DFT results

Calculations on GaAlO3 (#8) (1 + 1 superlattice) with PET-OMAD-S (machine-learned potential) yield a volume per atom of 13.8 Å^3/atom. Calculations on AlPtSr (#187) with PET-OMat-S (machine-learned potential) yield a volume per atom of 25.1 Å^3/atom. In the lab, HfO2 (P21/c) shows a volume of 11.53 Å³/atom (diffraction). Calculations on anatase HfO2 (I41/amd) with PBE yield a volume per atom of 14.0 Å^3/atom. Calculations on ordered Li3OBr0.5Cl0.5 (#123) (1 + 1 superlattice) with PBEsol yield a volume per atom of 11.7 Å^3/atom. With r2SCAN, we obtain for ordered In0.5Ga0.5Sb (#156) (2 + 2 superlattice) a volume per atom of 32.1 Å^3/atom. With PET-OMat-S (machine-learned potential), we obtain for RhNiCu (Imm2) a volume per atom of 12.4 Å^3/atom. Experiment gives SrTiO3 (Pm-3m) a volume of 11.91 Å³/atom (diffraction). With SevenNet-l3i5 (machine-learned potential), we obtain for cubic SrTiO3 (Pm-3m) a volume per atom of 12.3 Å^3/atom. As measured, RhSi (P21/c) has a volume of 13.04 Å³/atom (diffraction). With r2SCAN, we obtain for MnP-type RhSi a volume per atom of 13.7 Å^3/atom. Experimentally, TiS (R-3m) has a volume of 14.86 Å³/atom (diffraction). With LDA, we obtain for TiS (#63) a volume per atom of 13.9 Å^3/atom. Calculations on LuZr (P-6m2) (3 + 3 superlattice) with MACE-MPA-0 (machine-learned potential) yield a volume per atom of 25.9 Å^3/atom. With LAK, we obtain for ordered Cs0.5K0.5SnP (#156) (2 + 2 superlattice) a volume per atom of 32.9 Å^3/atom. Experimentally, Pd (Fm-3m) has a volume of 14.71 Å³/atom (diffraction). Calculations on Pd (#225) with PBEsol yield a volume per atom of 14.6 Å^3/atom. With MACE-MPA-0+D3(BJ) (machine-learned potential), we obtain for AlScBi2O6 (#160) (1 + 1 superlattice) a volume per atom of 12.9 Å^3/atom. With PBEsol, we obtain for ordered Ba0.5Sr0.5O2 (#123) (1 + 1 superlattice) a volume per atom of 15.1 Å^3/atom. Calculations on TiNbTa2Si8 (C222) (2 + 2 superlattice) with PET-OMAD-S (machine-learned potential) yield a volume per atom of 14.2 Å^3/atom. With LDA, we obtain for ordered Al0.5Ga0.5PO4 (#5) (1 + 1 superlattice) a volume per atom of 13.7 Å^3/atom.